Relaxed structures from a DFT study of Au on Si's site in GeSi (F-43m)

They can include metastable forms and reference structures, such as a clean host or a free molecule. Learned potentials proposed many of the starting structures, and made any amorphous part.

A periodic cell (AuGe64Si63, charge +1), relaxed in r2SCAN:
128
Lattice="-11.0936 0 11.0936 0 11.0936 11.0936 -11.0936 11.0936 0" pbc="T T T"
Ge -0.048 2.809 2.826
Ge -2.775 5.547 2.78
Ge -5.537 8.307 2.78
Ge -8.272 11.044 2.839
Si -4.16 4.151 4.154
Si -6.935 6.928 4.158
Si -9.717 9.695 4.17
Si -12.487 12.461 4.169
Ge -5.543 5.541 5.546
Ge -13.869 8.319 5.549
Ge -2.773 8.315 5.545
Ge -2.778 2.776 5.553
Ge -0.006 5.547 5.551
Ge -8.311 8.306 5.559
Ge -11.09 11.09 5.558
Ge -5.536 11.077 5.557
Ge -8.319 13.861 5.558
Si -6.937 4.152 6.929
Si -9.718 6.929 6.933
Si -4.159 6.93 6.932
Si -12.482 9.701 6.939
Si -6.937 9.706 6.937
Si -15.25 12.465 6.932
Si -9.705 12.476 6.942
Si -12.474 15.245 6.937
Ge -5.533 2.776 8.306
Ge -8.31 5.553 8.31
Ge -16.64 8.32 8.321
Ge -11.092 8.316 8.325
Ge -5.546 8.315 8.318
Ge -0.007 8.307 8.309
Ge -13.865 11.088 8.326
Ge -8.319 11.091 8.327
Ge -2.786 11.075 8.307
Ge -11.09 13.862 8.328
Ge -5.544 13.865 8.322
Ge -13.868 16.635 8.319
Ge -8.318 16.639 8.323
Si -9.715 4.165 9.694
Si -12.483 6.928 9.706
Si -6.937 6.934 9.71
Si -15.254 9.703 9.71
Si -9.707 9.704 9.709
Si -4.164 9.705 9.709
Si -18.017 12.473 9.696
Si -12.478 12.475 9.71
Si -6.932 12.481 9.707
Si -15.25 15.244 9.711
Si -9.704 15.253 9.709
Si -12.477 18.021 9.709
Ge -8.262 2.831 11.036
Ge -0.064 11.039 11.043
Ge -11.091 5.545 11.094
Ge -5.537 5.554 11.084
Ge -13.864 8.316 11.095
Ge -8.322 8.319 11.096
Ge -2.785 8.306 11.084
Ge -16.639 11.094 11.098
Ge -11.092 11.09 11.097
Ge -5.552 11.091 11.093
Ge -13.862 13.861 11.097
Ge -8.319 13.864 11.095
Ge -2.779 13.859 11.092
Ge -11.093 16.634 11.096
Ge -5.549 16.637 11.093
Ge -8.323 19.409 11.096
Si -12.483 4.156 12.468
Si -15.252 6.928 12.472
Si -9.706 6.93 12.48
Si -18.026 9.703 12.477
Si -12.481 9.704 12.481
Si -6.935 9.704 12.481
Au -20.783 12.478 12.461
Si -15.251 12.477 12.482
Si -9.707 12.479 12.481
Si -4.165 12.476 12.478
Si -18.014 15.259 12.488
Si -12.48 15.251 12.483
Si -6.934 15.252 12.48
Si -15.252 18.022 12.492
Si -9.707 18.022 12.48
Si -12.49 20.788 12.49
Ge -8.319 5.545 13.866
Ge -11.091 8.319 13.864
Ge -5.551 8.317 13.867
Ge -13.863 11.093 13.868
Ge -8.322 11.091 13.866
Ge -2.782 11.09 13.865
Ge -16.634 13.861 13.867
Ge -11.093 13.864 13.868
Ge -5.551 13.861 13.864
Ge -13.864 16.637 13.871
Ge -8.321 16.635 13.867
Ge -11.093 19.404 13.866
Si -12.474 6.931 15.249
Si -15.251 9.706 15.249
Si -9.708 9.704 15.253
Si -18.017 12.489 15.267
Si -12.482 12.481 15.254
Si -6.936 12.476 15.251
Si -20.787 15.251 15.26
Si -15.251 15.251 15.255
Si -9.708 15.251 15.254
Si -18.023 18.021 15.259
Si -12.483 18.026 15.259
Si -15.257 20.795 15.256
Ge -8.321 8.318 16.637
Ge -11.094 11.092 16.634
Ge -5.551 11.09 16.639
Ge -13.866 13.866 16.642
Ge -8.323 13.861 16.635
Ge -16.638 16.633 16.643
Ge -11.095 16.636 16.639
Si -12.476 9.705 18.023
Si -15.253 12.489 18.026
Si -9.709 12.476 18.022
Si -18.025 15.253 18.033
Si -12.48 15.252 18.027
Si -20.791 18.022 18.026
Si -15.255 18.024 18.029
Si -18.028 20.796 18.028
Ge -8.325 11.094 19.41
Ge -11.093 13.859 19.408
Ge -13.868 16.634 19.413
Si -12.493 12.485 20.788
Si -15.255 15.253 20.801
Si -18.025 18.028 20.8
Si -20.796 20.794 20.797

A periodic cell (AuGe64Si63, atomic moments summing to 0.6 μB), relaxed in r2SCAN:
128
Lattice="-11.0936 0 11.0936 0 11.0936 11.0936 -11.0936 11.0936 0" pbc="T T T"
Ge -2.767 2.77 0.004
Ge -5.544 5.545 -0.001
Ge -8.319 8.322 0.001
Ge -2.765 0.006 2.772
Ge -0.046 2.806 2.823
Ge -8.32 5.548 2.774
Ge -2.781 5.551 2.776
Ge -11.087 8.325 2.77
Ge -5.535 8.307 2.773
Ge -8.259 11.062 2.804
Si -4.163 4.158 4.161
Si -6.934 6.935 4.161
Si -9.705 9.717 4.155
Si -12.495 12.494 4.178
Ge -11.095 5.548 5.547
Ge -13.864 8.322 5.546
Ge -2.773 8.318 5.548
Ge -11.092 11.1 5.542
Ge -8.323 13.864 5.544
Ge -2.785 2.775 5.561
Ge -5.549 5.544 5.55
Ge -0.001 5.551 5.554
Ge -8.318 8.317 5.552
Ge -5.538 11.086 5.558
Si -6.937 4.154 6.937
Si -9.711 6.93 6.934
Si -4.161 6.932 6.937
Si -12.474 9.707 6.931
Si -6.935 9.705 6.935
Si -15.252 12.471 6.934
Si -9.705 12.479 6.935
Si -12.479 15.253 6.938
Ge -13.865 5.543 8.321
Ge -8.319 5.545 8.322
Ge -16.638 8.319 8.32
Ge -11.092 8.317 8.322
Ge -5.549 8.316 8.323
Ge -13.862 11.09 8.321
Ge -8.319 11.093 8.321
Ge -2.783 11.086 8.313
Ge -16.626 13.864 8.308
Ge -11.092 13.865 8.323
Ge -5.544 13.866 8.32
Ge -13.867 16.639 8.325
Ge -11.091 19.398 8.306
Si -9.711 4.146 9.713
Si -12.475 6.924 9.71
Si -6.938 6.93 9.712
Si -15.249 9.703 9.708
Si -9.705 9.705 9.706
Si -4.162 9.705 9.709
Si -18.01 12.473 9.69
Si -12.478 12.478 9.71
Si -6.931 12.48 9.706
Si -15.256 15.249 9.712
Si -9.705 15.253 9.707
Si -12.478 18.03 9.71
Ge -8.268 2.778 11.045
Ge -0.028 11.058 11.034
Ge -11.094 5.531 11.103
Ge -5.548 5.547 11.094
Ge -13.862 8.314 11.094
Ge -8.324 8.319 11.097
Ge -2.778 8.318 11.094
Ge -16.635 11.09 11.094
Ge -11.092 11.09 11.096
Ge -5.546 11.095 11.094
Ge -13.864 13.865 11.096
Ge -8.319 13.866 11.095
Ge -11.092 16.64 11.095
Si -12.491 4.162 12.497
Si -15.251 6.93 12.479
Si -9.708 6.927 12.48
Si -18.015 9.698 12.484
Si -12.481 9.705 12.483
Si -6.932 9.706 12.478
Au -20.813 12.481 12.492
Si -15.253 12.478 12.482
Si -9.707 12.48 12.481
Si -4.158 12.481 12.481
Si -18.03 15.24 12.485
Si -12.479 15.254 12.482
Si -6.933 15.255 12.481
Si -15.252 18.023 12.487
Si -9.705 18.029 12.479
Si -12.472 20.808 12.479
Ge -11.093 8.317 13.866
Ge -5.548 8.319 13.867
Ge -13.866 11.092 13.87
Ge -8.322 11.09 13.866
Ge -16.637 13.863 13.871
Ge -11.093 13.866 13.869
Ge -5.55 13.865 13.866
Ge -19.421 16.627 13.866
Ge -13.864 16.641 13.87
Si -18.028 18.018 15.25
Si -15.248 20.801 15.249
Si -12.48 6.932 15.254
Si -15.256 9.704 15.253
Si -9.709 9.705 15.255
Si -18.016 12.48 15.265
Si -12.481 12.48 15.257
Si -6.936 12.478 15.252
Si -20.813 15.256 15.265
Si -15.251 15.254 15.254
Si -9.707 15.256 15.254
Si -12.476 18.032 15.252
Ge -8.319 8.316 16.636
Ge -11.094 11.093 16.643
Ge -5.546 11.09 16.635
Ge -13.867 13.868 16.642
Ge -8.323 13.865 16.638
Ge -16.64 16.637 16.641
Si -12.479 9.704 18.029
Si -15.252 12.483 18.027
Si -9.706 12.479 18.029
Si -18.028 15.25 18.027
Si -12.479 15.253 18.027
Si -20.796 18.022 18.025
Si -15.252 18.026 18.026
Si -18.026 20.797 18.024
Ge -11.095 13.862 19.413
Ge -19.411 16.64 19.414
Ge -19.414 22.181 19.41
Si -12.489 12.478 20.792
Si -15.251 15.25 20.803
Si -18.026 18.027 20.802
Si -20.804 20.788 20.79

A periodic cell (AuGe27Si26, charge +1), relaxed in HSE06:
54
Lattice="-8.3202 0 8.3202 0 8.3202 8.3202 -8.3202 8.3202 0" pbc="T T T"
Ge -0.07 2.803 2.834
Ge -2.769 5.536 2.783
Ge -8.29 5.611 2.76
Si -4.164 4.15 4.153
Si -6.888 6.96 4.176
Si -9.718 9.612 4.181
Ge -2.769 2.789 5.547
Ge -0.011 5.539 5.543
Ge -11.092 5.558 5.546
Ge -2.773 8.279 5.543
Ge -5.533 5.533 5.553
Ge -8.288 8.301 5.583
Ge -5.522 11.093 5.59
Si -6.964 4.137 6.911
Si -9.695 6.917 6.944
Si -4.165 6.925 6.939
Si -12.459 9.613 6.916
Si -9.693 12.468 6.944
Si -6.922 9.715 6.956
Ge -5.493 2.804 8.238
Ge -8.312 5.526 8.323
Ge -2.768 5.543 8.307
Ge -13.881 5.612 8.342
Ge -11.058 8.303 8.348
Ge -5.548 8.303 8.325
Ge -8.3 11.1 8.337
Ge -2.819 11.1 8.298
Si -9.719 4.133 9.671
Si -6.932 6.918 9.706
Si -12.472 6.967 9.744
Au -15.243 9.557 9.713
Si -9.683 9.716 9.714
Si -4.18 9.716 9.698
Si -12.47 12.444 9.742
Si -6.929 12.518 9.706
Si -9.699 15.295 9.688
Ge -8.313 8.304 11.088
Ge -2.806 8.309 11.071
Ge -11.048 11.094 11.115
Ge -5.558 11.102 11.078
Ge -13.87 13.847 11.087
Ge -13.729 8.392 11.247
Si -9.699 6.924 12.471
Si -6.939 9.716 12.456
Si -15.217 12.449 12.492
Si -9.688 12.543 12.457
Si -12.487 15.236 12.468
Si -12.395 9.744 12.562
Ge -5.565 8.307 13.827
Ge -8.34 11.1 13.816
Si -9.8 9.76 15.156
Si -15.274 15.289 15.246
Si -12.501 12.542 15.27
Ge -8.46 8.423 16.479

A periodic cell (AuGe27Si26, charge -2, net moment 1 μB), relaxed in HSE06:
54
Lattice="-8.3202 0 8.3202 0 8.3202 8.3202 -8.3202 8.3202 0" pbc="T T T"
Ge -5.542 2.777 2.774
Ge -8.318 5.569 2.775
Ge -11.065 8.32 2.765
Ge -5.53 8.311 2.796
Si -9.674 9.741 4.136
Si -4.158 4.18 4.163
Si -6.887 6.94 4.159
Ge -11.087 5.542 5.549
Ge -5.56 5.553 5.545
Ge -8.308 8.319 5.529
Ge -11.097 11.086 5.55
Ge -8.32 2.768 5.575
Ge -13.874 8.316 5.567
Si -6.915 4.179 6.936
Si -4.147 6.943 6.92
Si -9.707 6.955 6.935
Si -6.93 9.719 6.927
Si -9.709 12.495 6.933
Si -12.512 9.736 6.966
Ge -11.058 2.768 8.32
Ge -5.577 2.838 8.346
Ge -8.322 5.548 8.319
Ge -13.861 5.568 8.32
Ge -11.115 8.319 8.333
Ge -5.538 8.324 8.317
Ge -0.016 8.298 8.29
Ge -8.319 11.098 8.322
Ge -11.093 13.867 8.333
Si -9.702 4.18 9.729
Si -6.929 6.942 9.709
Au -15.271 9.664 9.714
Si -9.714 9.718 9.71
Si -4.145 9.718 9.707
Si -12.483 12.497 9.695
Si -6.93 12.499 9.708
Si -9.703 15.255 9.661
Si -12.485 6.941 9.755
Ge -8.293 2.851 11.083
Ge -11.097 5.554 11.081
Ge -8.321 8.323 11.1
Ge -11.117 11.089 11.1
Ge -13.858 13.873 11.104
Si -9.718 6.943 12.492
Si -12.49 9.667 12.472
Si -6.931 9.718 12.491
Si -15.264 12.504 12.488
Si -9.696 12.477 12.476
Si -12.469 15.275 12.486
Ge -13.858 11.091 13.846
Ge -11.093 8.357 13.865
Ge -16.63 13.87 13.871
Si -9.692 9.664 15.264
Si -12.477 12.477 15.263
Si -15.294 15.252 15.252

A periodic cell (AuGe27Si26, net moment 1 μB), relaxed in HSE06:
54
Lattice="-8.3202 0 8.3202 0 8.3202 8.3202 -8.3202 8.3202 0" pbc="T T T"
Ge -2.771 5.535 2.775
Ge -8.304 5.574 2.768
Ge -5.463 8.326 2.878
Si -9.668 9.665 4.131
Si -4.16 4.15 4.156
Si -6.887 6.928 4.168
Ge -5.54 5.533 5.549
Ge -8.288 8.305 5.549
Ge -2.772 8.31 5.545
Ge -11.092 11.085 5.547
Ge -8.323 13.859 5.546
Ge -11.096 5.55 5.551
Ge -5.529 11.08 5.556
Si -6.962 4.167 6.912
Si -9.706 6.944 6.931
Si -4.155 6.926 6.93
Si -6.928 9.714 6.941
Si -9.701 12.469 6.937
Si -12.513 9.662 6.966
Ge -5.562 2.858 8.3
Ge -13.866 5.583 8.33
Ge -8.323 5.552 8.315
Ge -11.095 8.302 8.345
Ge -5.542 8.31 8.318
Ge -8.312 11.091 8.333
Ge -11.089 13.859 8.317
Si -9.714 4.161 9.681
Si -6.933 6.934 9.706
Au -15.237 9.589 9.718
Si -9.706 9.709 9.71
Si -4.163 9.715 9.7
Si -12.476 12.474 9.733
Si -6.927 12.502 9.702
Si -9.696 15.262 9.679
Si -12.48 6.939 9.756
Ge -8.321 2.856 11.09
Ge -5.544 5.552 11.096
Ge -8.322 8.31 11.094
Ge -2.771 8.313 11.069
Ge -11.084 11.084 11.109
Ge -5.554 11.091 11.086
Si -9.709 6.927 12.482
Si -12.442 9.696 12.516
Si -6.938 9.71 12.476
Si -15.225 12.478 12.492
Si -9.702 12.508 12.468
Si -12.474 15.261 12.476
Ge -8.337 11.09 13.849
Ge -5.564 8.304 13.86
Si -9.746 9.707 15.206
Si -12.492 12.499 15.264
Si -15.283 15.259 15.253
Ge -8.403 8.354 16.54
Ge -11.099 11.087 16.623

A periodic cell (AuGe27Si26, charge -3), relaxed in HSE06:
54
Lattice="-8.3202 0 8.3202 0 8.3202 8.3202 -8.3202 8.3202 0" pbc="T T T"
Ge -5.54 2.793 2.776
Ge -0.052 2.788 2.832
Ge -8.322 5.584 2.778
Ge -11.068 8.324 2.779
Si -6.883 6.969 4.149
Si -4.162 4.207 4.169
Si -9.747 9.773 4.203
Ge -5.587 5.561 5.546
Ge -8.323 8.329 5.526
Ge -8.309 2.776 5.584
Ge -2.81 2.783 5.583
Ge -11.093 5.543 5.554
Ge -13.859 8.316 5.565
Si -9.684 6.933 6.945
Si -4.145 6.946 6.912
Si -6.934 9.721 6.927
Si -9.717 12.521 6.936
Si -6.87 4.145 6.965
Si -12.507 9.76 6.96
Ge -11.054 2.773 8.334
Ge -8.306 5.507 8.332
Ge -13.857 5.584 8.316
Ge -11.108 8.318 8.313
Ge -5.541 8.32 8.317
Ge -0.002 8.32 8.317
Ge -8.322 11.111 8.317
Ge -13.92 11.047 8.37
Ge -11.102 13.874 8.353
Si -6.936 6.938 9.713
Si -9.716 9.721 9.702
Si -4.149 9.718 9.711
Si -12.511 12.466 9.651
Si -6.931 12.515 9.705
Si -9.703 15.274 9.654
Si -9.694 4.163 9.768
Si -12.483 6.966 9.756
Au -15.337 9.691 9.781
Ge -11.099 5.567 11.066
Ge -13.867 8.335 11.089
Ge -8.326 8.328 11.104
Ge -11.122 11.101 11.089
Ge -13.875 13.831 11.088
Si -9.726 6.949 12.498
Si -12.499 9.673 12.457
Si -6.924 9.722 12.492
Si -15.311 12.486 12.475
Si -9.696 12.479 12.48
Si -12.486 15.253 12.466
Ge -13.874 11.096 13.833
Ge -11.094 8.379 13.866
Ge -16.617 13.884 13.874
Si -9.682 9.671 15.277
Si -12.484 12.468 15.265
Si -15.3 15.279 15.257

A periodic cell (AuGe27Si26, charge -1, net moment 2 μB), relaxed in HSE06:
54
Lattice="-8.3202 0 8.3202 0 8.3202 8.3202 -8.3202 8.3202 0" pbc="T T T"
Ge -5.546 2.783 2.77
Ge -0.026 2.782 2.791
Ge -8.305 5.592 2.768
Si -4.156 4.173 4.16
Si -6.885 6.953 4.169
Si -9.71 9.691 4.168
Ge -2.77 2.775 5.546
Ge -11.09 5.545 5.547
Ge -5.553 5.541 5.55
Ge -8.306 8.309 5.551
Si -6.924 4.151 6.928
Si -9.698 6.93 6.941
Si -4.155 6.933 6.927
Si -12.47 9.691 6.925
Si -6.93 9.715 6.939
Si -9.704 12.49 6.933
Ge -5.531 2.783 8.283
Ge -8.315 5.522 8.321
Ge -13.87 5.592 8.331
Ge -11.089 8.309 8.332
Ge -5.543 8.312 8.32
Ge -8.313 11.102 8.325
Ge -11.093 13.864 8.326
Si -9.704 4.148 9.713
Si -6.932 6.926 9.705
Au -15.242 9.606 9.712
Si -9.701 9.715 9.707
Si -4.162 9.716 9.705
Si -12.483 12.463 9.699
Si -6.93 12.509 9.707
Si -9.705 15.279 9.673
Si -12.473 6.955 9.753
Ge -11.088 5.542 11.083
Ge -8.318 8.312 11.093
Ge -2.776 8.312 11.085
Ge -11.087 11.091 11.101
Ge -13.867 13.844 11.09
Ge -13.783 8.338 11.184
Si -9.709 6.933 12.482
Si -12.444 9.704 12.515
Si -6.932 9.716 12.473
Si -15.258 12.465 12.477
Si -9.692 12.505 12.464
Si -12.483 15.247 12.473
Ge -11.092 8.32 13.865
Ge -5.551 8.312 13.858
Ge -13.856 11.091 13.872
Ge -8.326 11.095 13.858
Ge -16.631 13.863 13.863
Si -9.743 9.713 15.213
Si -15.284 15.277 15.248
Si -12.493 12.505 15.266
Ge -8.4 8.356 16.549
Ge -11.097 11.095 16.631

A periodic cell (AuGe27Si26, charge -1), relaxed in HSE06:
54
Lattice="-8.3202 0 8.3202 0 8.3202 8.3202 -8.3202 8.3202 0" pbc="T T T"
Ge -11.061 8.318 2.743
Ge -2.773 5.532 2.768
Ge -8.315 5.559 2.77
Ge -5.517 8.293 2.818
Si -9.624 9.702 4.087
Si -4.155 4.149 4.159
Si -6.885 6.914 4.162
Ge -11.09 5.546 5.547
Ge -5.545 5.532 5.543
Ge -8.29 8.312 5.526
Ge -11.094 11.066 5.543
Ge -8.322 13.85 5.546
Si -6.956 4.191 6.92
Si -4.147 6.928 6.918
Si -9.722 6.974 6.92
Si -6.923 9.714 6.925
Si -9.71 12.465 6.929
Si -12.556 9.701 7.007
Ge -11.064 2.758 8.306
Ge -13.866 5.559 8.323
Ge -8.334 5.583 8.303
Ge -11.118 8.315 8.349
Ge -5.533 8.317 8.31
Ge -0.025 8.29 8.27
Ge -8.317 11.083 8.322
Ge -11.092 13.851 8.318
Ge -5.615 2.907 8.373
Si -9.702 4.183 9.687
Si -6.93 6.948 9.706
Au -15.254 9.625 9.704
Si -9.716 9.715 9.715
Si -4.146 9.715 9.698
Si -12.477 12.506 9.73
Si -6.932 12.485 9.705
Si -9.703 15.235 9.655
Si -12.482 6.92 9.756
Ge -8.242 2.907 11.041
Ge -5.524 5.589 11.113
Ge -8.328 8.317 11.102
Ge -11.113 11.08 11.111
Ge -5.546 11.084 11.089
Si -9.72 6.928 12.489
Si -12.483 9.658 12.48
Si -6.938 9.714 12.487
Si -15.222 12.514 12.494
Si -9.702 12.481 12.475
Si -12.456 15.298 12.495
Ge -11.092 8.34 13.865
Ge -13.845 11.082 13.853
Ge -8.334 11.08 13.883
Ge -13.892 16.633 13.888
Si -15.297 15.228 15.245
Si -9.699 9.657 15.252
Si -12.475 12.481 15.262

A periodic cell (AuGe27Si26, charge +1), relaxed in DD-RSH-CAM:
54
Lattice="-8.3202 0 8.3202 0 8.3202 8.3202 -8.3202 8.3202 0" pbc="T T T"
Ge -0.072 2.801 2.837
Ge -2.77 5.536 2.78
Ge -8.288 5.614 2.76
Si -4.165 4.15 4.152
Si -6.884 6.962 4.174
Si -9.72 9.611 4.183
Ge -2.769 2.791 5.547
Ge -0.009 5.538 5.544
Ge -11.092 5.559 5.546
Ge -2.774 8.274 5.543
Ge -5.535 5.532 5.553
Ge -8.287 8.299 5.583
Ge -5.522 11.094 5.591
Si -6.962 4.134 6.914
Si -9.694 6.917 6.944
Si -4.166 6.922 6.941
Si -12.456 9.613 6.914
Si -9.693 12.468 6.945
Si -6.922 9.715 6.955
Ge -5.489 2.801 8.236
Ge -8.312 5.524 8.324
Ge -2.767 5.543 8.309
Ge -13.882 5.615 8.343
Ge -11.058 8.302 8.35
Ge -5.549 8.303 8.326
Ge -8.299 11.1 8.337
Ge -2.82 11.102 8.298
Si -9.717 4.131 9.673
Si -6.932 6.917 9.706
Si -12.474 6.968 9.748
Au -15.246 9.565 9.71
Si -9.683 9.716 9.714
Si -4.18 9.716 9.698
Si -12.471 12.443 9.74
Si -6.93 12.519 9.706
Si -9.697 15.296 9.686
Ge -8.313 8.304 11.087
Ge -2.806 8.308 11.07
Ge -11.047 11.095 11.116
Ge -5.559 11.102 11.078
Ge -13.871 13.845 11.086
Ge -13.729 8.396 11.245
Si -9.697 6.922 12.469
Si -6.939 9.716 12.456
Si -15.218 12.447 12.491
Si -9.687 12.546 12.456
Si -12.488 15.235 12.467
Si -12.393 9.746 12.564
Ge -5.566 8.306 13.827
Ge -8.34 11.101 13.816
Si -9.803 9.762 15.154
Si -15.277 15.29 15.248
Si -12.502 12.545 15.271
Ge -8.462 8.424 16.477

A periodic cell (AuGe27Si26, charge -2, net moment 1 μB), relaxed in DD-RSH-CAM:
54
Lattice="-8.3202 0 8.3202 0 8.3202 8.3202 -8.3202 8.3202 0" pbc="T T T"
Ge -5.543 2.777 2.774
Ge -8.318 5.57 2.776
Ge -11.064 8.319 2.764
Ge -5.533 8.313 2.794
Si -9.676 9.741 4.138
Si -4.158 4.181 4.162
Si -6.886 6.942 4.158
Ge -11.087 5.54 5.55
Ge -5.561 5.553 5.544
Ge -8.308 8.318 5.529
Ge -8.32 2.767 5.576
Ge -13.874 8.316 5.567
Ge -11.098 11.087 5.55
Si -6.915 4.178 6.936
Si -4.146 6.943 6.919
Si -9.707 6.954 6.935
Si -6.929 9.719 6.927
Si -9.709 12.495 6.933
Si -12.512 9.735 6.965
Ge -11.057 2.767 8.32
Ge -5.576 2.836 8.345
Ge -8.322 5.547 8.318
Ge -13.861 5.569 8.32
Ge -11.114 8.318 8.333
Ge -5.537 8.323 8.316
Ge -0.015 8.299 8.291
Ge -8.318 11.098 8.323
Ge -11.093 13.868 8.333
Si -9.702 4.18 9.728
Si -6.929 6.943 9.709
Au -15.273 9.667 9.715
Si -9.714 9.719 9.71
Si -4.145 9.718 9.707
Si -12.484 12.497 9.695
Si -6.93 12.5 9.708
Si -9.703 15.255 9.66
Si -12.485 6.943 9.756
Ge -8.297 2.852 11.088
Ge -11.098 5.555 11.08
Ge -8.322 8.323 11.1
Ge -11.117 11.089 11.101
Ge -13.857 13.872 11.104
Si -9.719 6.944 12.492
Si -12.491 9.666 12.47
Si -6.931 9.718 12.491
Si -15.263 12.505 12.489
Si -9.696 12.476 12.476
Si -12.468 15.275 12.486
Ge -13.858 11.089 13.845
Ge -11.093 8.36 13.865
Ge -16.629 13.87 13.871
Si -9.691 9.663 15.264
Si -12.478 12.476 15.264
Si -15.294 15.252 15.251

A periodic cell (AuGe27Si26, net moment 1 μB), relaxed in DD-RSH-CAM:
54
Lattice="-8.3202 0 8.3202 0 8.3202 8.3202 -8.3202 8.3202 0" pbc="T T T"
Ge -2.771 5.535 2.774
Ge -8.303 5.576 2.768
Ge -5.465 8.329 2.874
Si -9.669 9.664 4.133
Si -4.16 4.149 4.156
Si -6.885 6.929 4.167
Ge -5.541 5.532 5.549
Ge -8.287 8.304 5.549
Ge -2.773 8.31 5.545
Ge -11.092 11.084 5.547
Ge -8.323 13.858 5.547
Ge -11.096 5.55 5.55
Ge -5.528 11.08 5.556
Si -6.961 4.165 6.913
Si -9.706 6.945 6.931
Si -4.155 6.925 6.93
Si -6.927 9.714 6.941
Si -9.701 12.468 6.937
Si -12.511 9.662 6.964
Ge -5.556 2.858 8.296
Ge -13.867 5.584 8.33
Ge -8.324 5.551 8.315
Ge -11.095 8.301 8.347
Ge -5.542 8.31 8.318
Ge -8.311 11.091 8.333
Ge -11.088 13.858 8.317
Si -9.713 4.159 9.681
Si -6.933 6.933 9.706
Au -15.24 9.599 9.716
Si -9.706 9.71 9.711
Si -4.163 9.715 9.699
Si -12.476 12.473 9.733
Si -6.927 12.503 9.703
Si -9.696 15.262 9.678
Si -12.481 6.94 9.757
Ge -8.325 2.857 11.096
Ge -8.322 8.31 11.094
Ge -2.771 8.312 11.069
Ge -11.084 11.083 11.11
Ge -5.555 11.091 11.085
Ge -13.863 13.872 11.097
Si -9.709 6.926 12.481
Si -12.443 9.695 12.515
Si -6.938 9.71 12.475
Si -15.225 12.477 12.492
Si -9.701 12.508 12.467
Si -12.474 15.262 12.476
Ge -8.338 11.089 13.849
Ge -5.565 8.304 13.86
Si -9.745 9.707 15.207
Si -12.492 12.5 15.264
Si -15.284 15.259 15.253
Ge -8.401 8.353 16.541
Ge -11.099 11.087 16.623

A periodic cell (AuGe27Si26, charge -3), relaxed in DD-RSH-CAM:
54
Lattice="-8.3202 0 8.3202 0 8.3202 8.3202 -8.3202 8.3202 0" pbc="T T T"
Ge -5.539 2.792 2.775
Ge -0.06 2.792 2.841
Ge -8.323 5.585 2.78
Ge -11.066 8.323 2.778
Si -6.88 6.971 4.146
Si -4.161 4.209 4.166
Si -9.753 9.772 4.21
Ge -5.587 5.561 5.543
Ge -8.322 8.327 5.525
Ge -8.307 2.777 5.585
Ge -2.816 2.785 5.589
Ge -11.094 5.541 5.555
Ge -13.858 8.315 5.562
Si -9.683 6.931 6.944
Si -4.146 6.944 6.912
Si -6.933 9.721 6.925
Si -9.714 12.523 6.936
Si -6.867 4.144 6.966
Si -12.512 9.757 6.965
Ge -11.052 2.772 8.333
Ge -8.303 5.506 8.332
Ge -13.857 5.584 8.316
Ge -11.106 8.317 8.312
Ge -5.541 8.319 8.317
Ge -8.321 11.111 8.316
Ge -13.928 11.041 8.377
Ge -11.101 13.873 8.354
Si -12.514 12.465 9.648
Si -6.936 6.939 9.713
Si -9.716 9.722 9.702
Si -4.148 9.718 9.711
Si -6.932 12.516 9.707
Si -9.701 15.275 9.652
Si -9.693 4.165 9.765
Si -12.481 6.967 9.754
Au -15.349 9.688 9.791
Ge -11.097 5.568 11.063
Ge -13.865 8.337 11.087
Ge -8.327 8.328 11.104
Ge -11.122 11.102 11.087
Ge -13.875 13.83 11.085
Si -9.727 6.95 12.499
Si -12.498 9.675 12.456
Si -6.924 9.722 12.491
Si -15.308 12.487 12.475
Si -9.696 12.479 12.48
Si -12.484 15.252 12.464
Ge -13.872 11.095 13.832
Ge -11.096 8.38 13.867
Ge -16.615 13.885 13.873
Si -9.681 9.672 15.275
Si -12.485 12.467 15.267
Si -15.297 15.28 15.254
Ge -8.321 8.319 16.633

A periodic cell (AuGe27Si26, charge -1, net moment 2 μB), relaxed in DD-RSH-CAM:
54
Lattice="-8.3202 0 8.3202 0 8.3202 8.3202 -8.3202 8.3202 0" pbc="T T T"
Ge -5.546 2.783 2.769
Ge -0.027 2.781 2.794
Ge -8.305 5.593 2.769
Si -4.157 4.174 4.159
Si -6.884 6.954 4.168
Si -9.711 9.69 4.17
Ge -2.77 2.777 5.546
Ge -11.09 5.544 5.548
Ge -5.555 5.541 5.55
Ge -8.306 8.307 5.552
Si -6.923 4.15 6.929
Si -9.698 6.929 6.942
Si -4.155 6.933 6.927
Si -12.468 9.691 6.923
Si -6.93 9.715 6.938
Si -9.703 12.492 6.934
Ge -5.529 2.782 8.282
Ge -8.314 5.521 8.322
Ge -13.87 5.593 8.331
Ge -11.089 8.308 8.332
Ge -5.543 8.312 8.32
Ge -8.313 11.102 8.325
Ge -11.093 13.865 8.327
Si -9.703 4.147 9.714
Si -6.931 6.926 9.705
Au -15.243 9.61 9.711
Si -9.701 9.715 9.707
Si -4.161 9.716 9.705
Si -12.483 12.462 9.698
Si -6.93 12.51 9.707
Si -9.704 15.279 9.672
Si -12.475 6.957 9.754
Ge -11.088 5.543 11.082
Ge -8.318 8.312 11.093
Ge -2.776 8.311 11.085
Ge -11.087 11.092 11.101
Ge -13.868 13.843 11.089
Ge -13.784 8.341 11.183
Si -9.709 6.932 12.482
Si -12.444 9.705 12.515
Si -6.932 9.716 12.474
Si -15.258 12.464 12.477
Si -9.691 12.506 12.463
Si -12.483 15.246 12.472
Ge -11.092 8.319 13.865
Ge -5.551 8.31 13.858
Ge -13.856 11.091 13.871
Ge -8.325 11.095 13.859
Ge -16.629 13.864 13.863
Si -9.744 9.714 15.212
Si -15.285 15.278 15.248
Si -12.493 12.506 15.267
Ge -8.4 8.356 16.549
Ge -11.096 11.095 16.632
